First-principles data

| formula | space group | case | theory | remark | result | experiment |
|---|---|---|---|---|---|---|
| TlPbBr3 | Pnma | - | GW (G0W0 from r2SCAN) | - | theoretical band gap 3.50 eV | - |
| In | P63/mmc | - | SCAN | - | density of states within about 0.2 eV of the Fermi level 0.382 states/eV per atom | - |
| Mn₂Fe₃Ni₅ | P4/mmm, no. 123 | - | DFT (r2SCAN) | doubtful: it relaxed to a cell whose proportions differ from the given one's by over 8% | volume 11.6 Å³/atom | - |
| Cd₄Zn₂S₃Te₃ | P3m1, no. 156 | - | SOGGA | - | lowest optical phonon at the zone centre (negative if imaginary) 19.35 cm⁻¹ | - |
| BiAuF6 | Fm-3m | - | DFT (LDA) | - | density of states within about 0.2 eV of the Fermi level 0.441 states/eV per atom | - |
| Nb2SSeTe2 | P3m1 | -0.5% biaxial strain in the (0001) plane | hybrid DFT (HSE06) | - | density of states within about 0.4 eV of the Fermi level 0.646 states/eV per atom | - |
| BiFeO3 | P4mm | - | PBEsol+DMFT | - | largest lasting moment of a d shell in the paramagnet 4.662 μB; largest instantaneous moment of a d shell 4.694 μB | - |
| Sc₆Co₂Ru₃ | Immm, no. 71 | - | DFT (r2SCAN) | - | elastic Debye temperature 349.8 K | - |
| NbMoPtAl₅ | Pmm2, no. 25 | - | DFT-PBEsol | - | elastic Debye temperature 475.3 K | - |
| scheelite-type YVO4 | I41/a | -4.5% uniaxial strain along [001], other dimensions held | TM | doubtful | hole mass (harmonic mean over directions) 2.167 m_e | - |
| 6H-Ba₄Ta₂O₉ | P6₃/m, no. 176 | at 4 gigapascals | optPBE-vdW | doubtful | electron effective mass 1.11 m_e | - |
| Nb₃Co₄Al | P4/mmm, no. 123 | - | DFT-PBEsol | - | formation energy -0.28 eV/atom | - |
| Ti₃Pd₄ | I4/mmm, no. 139 | - | PET-OMat-S (machine-learned potential) | doubtful: the cell is unstable against strain in DFT | bulk modulus 146 GPa | - |
| Pb₂FeTaO₆ | P4/mmm, no. 123 | - | DFT-PBEsol | not the ground state | density of states within about 0.2 eV of the Fermi level 0.313 states/eV per atom; spin polarisation near the Fermi level -49.94 %; largest spin moment on one atom 3.129 μB | Pb2FeTaO6 (alloy, R3m): ordered moment 3.08 μB (for Fe, 10 K, neutron powder diffraction) |
| Zr₈W | I4/mmm, no. 139 | - | PET-OMAD-S (machine-learned potential) | - | lowest optical phonon at the zone centre (negative if imaginary) -46.37 cm⁻¹ | - |
| Zr₂Nb₅ | I4/mmm, no. 139 | - | SevenNet-0 (machine-learned potential) | without LO-TO splitting | highest zone-center phonon 169 cm-1 | - |